According to LDA, CsNO3-II has a volume per atom of 16 Å^3/atom. As measured, it has a volume of 17.70 Å³/atom (diffraction).
According to PBEsol, cubic Ni2NbSn in No. 225 has a volume per atom of 14 Å^3/atom. When it is measured, the volume is 14.74 Å³/atom (diffraction).
According to PBE0, CdI2-type VCl2 in No. 164 has a unit cell dimension a of 3.605 Å and a c lattice constant of 6.755 Å. Experimentally, it has a = 3.601, c = 5.835 Å (CdI2 type).
At the PET-OMat, Reuss's bound at 300 K, on a structure that the potential relaxed and DFT didn't level, cubic NbFeSb in No. 216 shows a bulk elastic modulus of 151 GPa.
At the vdW-DF-cx level, NaCl-type HfC shows a volume per atom of 12 Å^3/atom.
At the r2SCAN0 level, cubic perovskite KMnF3 in Pm-3m shows a Mn spin moment of 4.26 Bohr magnetons. As measured, it has an ordered moment of 5.1 μB (perovskite, for Mn, neutron diffraction).
According to PBEsol, yellow-phase CsSnI3 in Pnma has a unit cell dimension a of 10.374 Å, a lattice constant b of 4.684 Å and a c lattice constant of 17.571 Å. In experiments on CsSnI3 (Pnma), a = 10.35, b = 4.763, c = 17.684 Å (300 K, X-ray diffraction, on the paper's own axes).
According to r2SCAN0, rock-salt SrS in No. 225 (remark: without LO-TO splitting) has a maximum zone-center phonon frequency (no LO-TO splitting) of 188 cm^-1. In experiments on it, the zone-centre TO phonon is 185 cm⁻¹.
At the r2SCAN0 level, orthorhombic Cd2SnO4 in No. 55 shows a unit cell dimension a of 5.542 Å, a lattice constant b of 9.869 Å and a c lattice constant of 3.174 Å. Experiment gives Cd2SnO4 (Pbam) a = 5.546, b = 9.888, c = 3.193 Å (diffraction, on the paper's own axes).
At the rVV10 level, cubic MnPd in No. 221 shows a volume per atom of 15 Å^3/atom. As measured, it has a volume of 15.63 Å³/atom (diffraction).
According to HSE06+D3, orthorhombic Bi2I4O13 in No. 19 has a computed minimum vertical gap between the valence and conduction bands of 4.46 eV.
At the revPBE level, Cs2AgInCl6 double perovskite shows an enthalpy of formation of -1.3 eV/atom.
At the vdW-DF-cx level, SrAuSi3 in I4mm shows a unit cell dimension a of 4.425 Å and a c lattice constant of 9.813 Å. Experiment gives SrAuSi3 (I4mm) a = 4.409, c = 9.947 Å.
According to PBE, monoclinic Cu2GeS3 in No. 9 has a bulk elastic modulus of 72 GPa.
At the PBE0 level, tetragonal Cs5P5Se12 in No. 81 shows an enthalpy of formation of -0.7 eV/atom.
According to r2SCAN-L, Nb2CAs MAX phase in No. 194 has a unit cell dimension a of 3.349 Å and a c lattice constant of 11.909 Å. In experiments on it, a = 3.31, c = 11.9 Å (MAX phase).
According to PBE0, scheelite-type SrMoO4 in No. 88 (r2SCAN-optimized structure) has a computed bandgap of 6.0 eV.
According to LDA, orthorhombic La3LuSe6 in No. 58 has an enthalpy of formation of -2.0 eV/atom.
At the HISS level, tellurobismuthite (Bi2Te3) (geometry optimized at the r²SCAN+rVV10 level) shows a computed minimum vertical gap between the valence and conduction bands of 1.00 eV. As measured, it has a smallest direct gap of 0.18 eV.
At the optB88-vdW level, monoclinic Ti3O5(OH)2 in No. 12 shows a volume per atom of 12 Å^3/atom. In experiments on Ti3O5(OH)2 (C2/m), the volume is 11.31 Å³/atom (300 K, diffraction).
According to revPBE+D3, ZnAl2O4 spinel has a highest zone-center phonon frequency with LO-TO splitting of 809 cm^-1.
At the PBE level, cubic K2S in No. 225 shows a unit cell dimension a of 7.458 Å. Experiment gives it a = 7.39 Å (fluorite, X-ray diffraction).
According to AM05, perovskite KCuF3 in No. 140 has a Cu spin moment of 0.53 Bohr magnetons. As measured, it has an ordered moment of 0.54 μB (tetragonal D4h^18, for Cu, 4.2 K).
At the PBEsol level, CrP4 in C2/c shows a Cr spin moment of 0.00 Bohr magnetons.